Calculated properties

r²SCAN+U+rVV10 gives Rb2VBr6 [Immm] a magnetic polarization J of 0.042 T.

When LuFe2O4 (charge-ordered layered rhombohedral-derived, R-3m) is measured, the saturation moment per atom is 0.4143 μB (magnetisation). r²SCAN+U predicts that LuFe$_{2}$O$_{4}$ [P1] has a magnetic polarization J of 0.045 T.

r²SCAN predicts that C36 Laves phase ScFe$_{2}$ has a magnetic polarization J of 0.90 T and an electron spin polarisation at ε$_{F}$ of -39 %.

r²SCAN gives YScMn$_{2}$Ge$_{2}$C [Cm] a magnetic polarization J of 0.007 T and an electron spin polarisation at ε$_{F}$ of 6 %.

r²SCAN+U predicts that CeEuAl3O7 [Cmm2] has a magnetic polarization J of 0.58 T.

r²SCAN predicts that K$_{2}$Tl$_{3}$OsO$_{6}$ [C2/m] has a magnetic polarization J of 0.056 T and an electron spin polarisation at ε$_{F}$ of 100 %.

r²SCAN+U gives EuNpO$_{4}$ [R-3m] a magnetic polarization J of 1.19 T and an electron spin polarisation at ε$_{F}$ of 100 %.

r²SCAN+U+rVV10 predicts that Cs$_{3}$MoBr$_{7}$ [Cm] has a magnetic polarization J of 0.055 T.

r²SCAN gives VCrFeSi [F-43m] a magnetic polarization J of 0.26 T and an electron spin polarisation at ε$_{F}$ of -100 %.

r²SCAN+rVV10 gives KEuI$_{3}$ [Cmcm] a magnetic polarization J of 0.39 T.

r²SCAN gives Ni3As [Cmcm] a magnetic polarization J of 0.060 T and an electron spin polarisation at ε$_{F}$ of -8 %.

r²SCAN predicts that NiIr$_{4}$CuGa$_{2}$ [P4/mmm] has a magnetic polarization J of 0.24 T and an electron spin polarisation at ε$_{F}$ of -16 %.

r²SCAN predicts that Ba$_{2}$Mg$_{3}$Ag$_{2}$ [C2/m] has a magnetic polarization J of 0.019 T and an electron spin polarisation at ε$_{F}$ of 4 %.

r²SCAN+rVV10 predicts that Gd5C2Cl9 [P21/c] has a magnetic polarization J of 0.20 T.

r²SCAN gives YTi$_{3}$Fe$_{8}$ [R3m] a magnetic polarization J of 0.93 T and an electron spin polarisation at ε$_{F}$ of -20 %.

r²SCAN+U predicts that MnSn2O6 [P42/mnm] has a magnetic polarization J of 0.35 T.

r²SCAN+U predicts that Br6 Cs2 U1 [#225] has a magnetic polarization J of 0.066 T.

r²SCAN gives Eu1 K3 O6 Sb2 [P-3m1, #164] a magnetic polarization J of 0.30 T.

r²SCAN gives Ce$_{4}$Mo$_{4}$Al$_{7}$C$_{3}$ [P-1] a magnetic polarization J of 0.095 T and an electron spin polarisation at ε$_{F}$ of 29 %.

r²SCAN+U gives ZnCr$_{2}$TiO$_{6}$ [R3] a magnetic polarization J of 0.70 T.

r²SCAN predicts that KEu(SeO3)2 [C2/c] has a magnetic polarization J of 0.43 T.

r²SCAN gives Mn$_{3}$Pd$_{3}$Pt$_{2}$ [Cmmm] a magnetic polarization J of 0.42 T and an electron spin polarisation at ε$_{F}$ of -23 %.

r²SCAN gives VWCrRh$_{9}$ [R3m] a magnetic polarization J of 0.12 T and an electron spin polarisation at ε$_{F}$ of 26 %.

r²SCAN predicts that HfCuAu [P4/mmm] has a magnetic polarization J of 0.001 T and an electron spin polarisation at ε$_{F}$ of -13 %.

r²SCAN+U gives Mn$_{23}$FeO$_{32}$ [P-1] a magnetic polarization J of 0.35 T.

r²SCAN gives Sr2CaBiO6 [P21/c] a magnetic polarization J of 0.077 T and an electron spin polarisation at ε$_{F}$ of -100 %.

r²SCAN gives Y5Zr4Co4 [I4/m] a magnetic polarization J of 0.13 T and an electron spin polarisation at ε$_{F}$ of 20 %.

r²SCAN gives ZrNiRuAl [F-43m] a magnetic polarization J of 0.13 T and an electron spin polarisation at ε$_{F}$ of -7 %.

r²SCAN+U predicts that Rb$_{2}$CuF$_{4}$ [Cmce] has a magnetic polarization J of 0.098 T.

r²SCAN+rVV10 gives Tl2CuI2Cl2 [I4/mmm] a magnetic polarization J of 0.056 T and an electron spin polarisation at ε$_{F}$ of -51 %.

r²SCAN predicts that LaMnPdGe2 [I-4m2] has a magnetic polarization J of 0.49 T and an electron spin polarisation at ε$_{F}$ of 14 %.

r²SCAN gives Nb4VS8 [P63/mmc] a magnetic polarization J of 0.091 T and an electron spin polarisation at ε$_{F}$ of 11 %.